Crystal & Space group & Case & Method & Result & experiment \\
\hline
Tl2RaBaO5 & Cc, no. 9 & - & r2SCAN & calculated energy gap 0.8 eV & - \\
CsFeTiO4 & P6_3, no. 173 & - & r2SCAN+U & calculated energy gap 3.4 eV & - \\
LaPtSi3 & I4mm, no. 107 & - & PBE & cell volume per atom 19 A^3/atom & - \\
Ag2ZrSe3 & C2/m, no. 12 & - & r2SCAN & cell volume per atom 23 A^3/atom & - \\
RbTlCl2 & Fm-3m, no. 225 & - & r2SCAN+rVV10 & cell volume per atom 28 A^3/atom & - \\
GdMnSi & P4/nmm, no. 129 & - & r2SCAN & crystallographic density Dx 6.77 g cm⁻³; E_compound − E_competing phases -35 meV atom⁻¹; E_coh per atom 4.62 eV per atom; total DOS at the Fermi energy 0.37 per eV per atom & - \\
Cr2As & P4/nmm, no. 129 & - & PBE & largest atomic magnetic moment 1.84 μ_B; spontaneous magnetization 0.00 T; Fermi-level spin polarization magnitude 0.0 % & ordered moment 0.4 μB (for Cr, neutron diffraction) \\
Ca3Mg3Sb4 & P3m1, no. 156 & - & r2SCAN & cell volume per atom 30 A^3/atom & - \\
La2NiRuO6 & P21/c & - & r2SCAN+U & crystallographic density Dx 7.19 g cm⁻³; E_compound − E_competing phases -19 meV atom⁻¹ & - \\
NaAgTe & Pnma & - & HSE06 & calculated direct gap Eg^dir 1.20 eV & - \\
Li3Ru2F12 & Cmm2, no. 35 & - & r2SCAN+rVV10 & largest atomic magnetic moment 1.44 μ_B; spontaneous magnetization 0.30 T; Fermi-level spin polarization magnitude 100 %; energy change from FM to the most stable non-FM ordering 0.1 meV per magnetic atom & - \\
PbIn2Te4 & P-3m1, no. 164 & - & r2SCAN+rVV10 & crystallographic density Dx 6.07 g cm⁻³; E_compound − E_competing phases 60 meV atom⁻¹; E_coh per atom 3.01 eV per atom & - \\
FeCl2 & P4_2/nmc, no. 137 & - & r2SCAN+U+rVV10 & formation energy per atom -1.1 eV per atom & FeCl2 (lawrencite, R-3m): formation enthalpy -341.8 kJ/mol (298 K) \\
CsAgCl2 & I-4m2, no. 119 & - & HSE06 & calculated energy gap 4.2 eV & CsAgCl2 (Cmcm): optical gap 4.38 eV (powder, indirect, microcrystals grown with NaCl additive (Na/Ag = 0.5), Tauc plot) \\
RbSc(CO3)2 & R-3m, no. 166 & - & r2SCAN+rVV10 & magnetic moment per atom 0.0 Bohr magnetons per atom & - \\
TiHg & P4/nmm & no spin & r2SCAN & compression modulus 97 GPa & - \\
Fe2O3 & C2, no. 5 & - & r2SCAN+U & crystallographic density Dx 4.99 g cm⁻³ & Fe2O3 (hematite, R-3c): density 5.2 g/cm³ (298 K) \\
LuCd3 & Cmcm, no. 63 & - & r2SCAN & formation energy per atom -0.3 eV per atom & - \\
NaMnVO4 & P-3, no. 147 & - & r2SCAN+U & largest atomic magnetic moment 3.99 μ_B; spontaneous magnetization 0.00 T; energy change from FM to the most stable non-FM ordering -9.5 meV per magnetic atom & - \\
EuMg2Bi2 & P-3m1, no. 164 & - & r2SCAN & crystallographic density Dx 6.56 g cm⁻³; E_compound − E_competing phases -136 meV atom⁻¹; E_coh per atom 2.76 eV per atom & - \\
La3CrN3 & P6_3/m, no. 176 & - & r2SCAN & magnetic moment per atom 0.0 Bohr magnetons per atom & - \\
α-TeO2 & P41212 & no spin & r2SCAN+U & crystallographic density Dx 5.86 g cm⁻³ & TeO2 (P41212): density 5.89 g/cm³ (288 to 298 K) \\
Mn4O5(OH)3 & Pm, no. 6 & - & r2SCAN+U & cell volume per atom 9 A^3/atom & - \\
TlAlSi2S6 & P1, no. 1 & - & r2SCAN+rVV10 & formation energy per atom -0.9 eV per atom & - \\
SrFe2S4 & I4/m, no. 87 & - & r2SCAN & crystallographic density Dx 3.48 g cm⁻³; E_coh per atom 4.35 eV per atom & - \\
Rb2ThI6 & Fm-3m, no. 225 & - & HSEsol & calculated energy gap 3.8 eV & - \\
TlAlF4 & Cmcm, no. 63 & - & HSE06 & calculated direct gap Eg^dir 5.23 eV & - \\
CsVF3 & P6_3/mmc, no. 194 & element: V & PBEsol+U+V & mean linear-response U 5.73 eV; mean extended Hubbard parameter V for metal–ligand pairs (linear response) 1.05 eV; d-orbital contribution to the valence band maximum from PBEsol+U+V 83 % & - \\
CaZnGa & P-6m2, no. 187 & - & r2SCAN & calculated energy gap 0.0 eV & - \\
LiOH & P1, no. 1 & - & r2SCAN & cell volume per atom 8 A^3/atom & LiOH (P4/nmm): volume 9.08 Å³/atom (diffraction) \\
CdZnS2 & I-42d & - & r2SCAN+rVV10 & formation energy per atom -0.9 eV per atom & - \\
LiBiTe2 & I4_1/amd, no. 141 & - & r2SCAN+rVV10 & cell volume per atom 30 A^3/atom & - \\